First-principles data

PBE gives Ru4Pt [P-3m1] (-1% biaxial strain in the (0001) plane) a density of states within about 0.2 eV of the Fermi level of 0.951 states/eV per atom, an energy relative to the unstrained cell of 5.233 meV/atom and a mean in-plane stress, positive in tension of -6.077 GPa.

rev-vdW-DF2 gives WMo3Te8 [Pmm2] (+2% uniaxial strain along [001]) a lattice constant a of 3.521 Å, a lattice constant b of 14.01 Å, a lattice constant c of 6.245 Å, a density of 8.043 g/cm³, a mean distance to the nearest neighbour of 2.733 Å and a shortest distance from Mo to its first shell of neighbours of 2.732 Å.

PBE+U predicts that LiMnAsO5 [P-1] has a formation energy of -1.88 eV per atom.

PBE gives AuTe2I [Pmma] (+1.2% biaxial strain in the (001) plane) an energy relative to the unstrained cell of 1.704 meV/atom and a mean in-plane stress, positive in tension of 0.674 GPa.

LDA predicts that Ti2N2ClBr [Pmm2] (+0.75% biaxial strain in the (001) plane) (remark: without LO-TO splitting) has a highest zone-center phonon frequency of 657 cm⁻¹.

HSE06 predicts that sodium scandium tetrafluoride [R-3m] has a calculated band gap of 8.65 eV.

LAK predicts that Mn2ZrTiO6 [R3] (-0.75% biaxial strain in the (0001) plane) (remark: doubtful: it includes the strain energy of another functional's geometry) has an energy relative to the unstrained cell of 12.27 meV/atom.

PBEsol gives NbNiAl2 [I-4m2] (remark: without LO-TO splitting) a highest zone-center phonon frequency of 372 cm⁻¹.

PET-OMAD-S (machine-learned potential) predicts that α-germanium(IV) nitride has a volume of 12.4 Å³ per atom.

r²SCAN gives MoV3O8 [Cm] (at 12 GPa) a longest distance from Mo to its first shell of neighbours of 2.141 Å and a change in volume of -5.510 %.

PBE+SOC gives CsCl-type ruthenium monosilicide (remark: doubtful: the k-mesh, or the interpolation on it, may be too coarse) a density of states within about 0.2 eV of the Fermi level of 0.137 states/eV per atom.

PBE predicts that InAlSb2 [P-4m2] has a lowest optical phonon at the zone centre (negative if imaginary) of 52.63 cm⁻¹.

HSE06@PBE gives silicon dioxide [C2] (-2% biaxial strain in the (001) plane) a calculated smallest direct gap of 7.568 eV. When unstrained SiO2 (P42/mnm) is measured, the optical gap is 8.75 eV (single crystal, 290 K, optical absorption threshold).

LDA gives HfNbSiGeO8 [I-4m2] a volume of 10.8 Å³ per atom.

PBE predicts that B2 IrAl [Pm-3m] has a volume of 13.7 Å³ per atom.

PET-MAD-S 1.6 (machine-learned potential) predicts that Y4Sc3InN8 [P2/m] has a lowest optical phonon at the zone centre (negative if imaginary) of 88.64 cm⁻¹.

MACE-MPA-0 (machine-learned potential) predicts that MnCoPdFe [P4mm] has a formation energy of 0.03 eV per atom.

GFN1-xTB (tight binding) predicts that Al6P2As3Sb [Cm] (+1.6% uniaxial strain along [001], other dimensions held) (remark: without LO-TO splitting) has a highest zone-center phonon frequency of 394 cm⁻¹.

CHGNet 0.3.0 (machine-learned potential) gives YTaO4 [P21] a volume of 12.3 Å³ per atom. In the lab, YTaO4 (P2/c) shows a volume of 12.21 Å³/atom (diffraction).

PBEsol predicts that FeCoPtNi [Pmmm] has a volume of 11.9 Å³ per atom.

CHGNet 0.3.0 (machine-learned potential) gives LaPrV2O6 [P4/mmm] a lowest optical phonon at the zone centre (negative if imaginary) of -127.3 cm⁻¹.

PET-OMat-S (machine-learned potential) predicts that K2TaNbO6 [P4/mmm] (-1.2% uniaxial strain along [001]) has an energy relative to the unstrained cell of 2.238 meV/atom and a uniaxial stress, positive in tension of -4.608 GPa.

PBEsol predicts that NiFe [C2/m] (-0.75% biaxial strain in the (001) plane) has a volume of 10.7 Å³ per atom. In the lab, unstrained NiFe (P4/mmm) shows a volume of 11.49 Å³/atom (diffraction).

PBEsol gives Hf3NbO8 [Pm-3m] (+1.5% biaxial strain in the (001) plane) (remark: doubtful: the average over energy may be far from the value at the Fermi level itself, and can even change the other way) a density of states within about 0.4 eV of the Fermi level of 0.327 states/eV per atom.

PBE+rVV10L gives Pb2SSe [Pmm2] (at 1.5 GPa) (remark: doubtful: it includes the strain energy of another functional's geometry) an enthalpy relative to the P4/nmm structure of 3.66 meV/atom.

SevenNet-0 (machine-learned potential) predicts that NiPdGeSi [Pmn2_1] (remark: doubtful: it relaxed to a cell whose proportions differ from the given one's by over 8%) has a bulk modulus of 140 GPa.

PBE+D3(BJ) gives SnW3Se6Te2 [Pm] a calculated band gap of 0.00 eV.

LAK predicts that WSi [Cmmm] has a density of states within about 0.2 eV of the Fermi level of 0.506 states/eV per atom.

MACE-MPA-0 (machine-learned potential) predicts that yttrium monotelluride [P-6m2] (+2.25% biaxial strain in the (0001) plane) has an energy relative to the unstrained cell of 10.09 meV/atom and a mean in-plane stress, positive in tension of 2.353 GPa.

PBE+D3(BJ) predicts that Sn2SSe2Te [P-3m1] (on the lattice of Mo2SSe2Te) has a mean distance to the nearest neighbour of 2.699 Å and a mean distance from the Sn site to its 6 nearest neighbours of 2.822 Å.

LDA predicts that Os2P2NCl [Pc] has a formation energy of -0.09 eV per atom.

PBE+D3(BJ) gives Ti2CS2 [I4/mmm] a lattice constant a of 4.048 Å, a lattice constant c of 10.13 Å, a density of 3.440 g/cm³, a mean distance to the nearest neighbour of 2.227 Å, a shortest distance from C to its first shell of neighbours of 2.024 Å and a longest distance from C to its first shell of neighbours of 2.024 Å.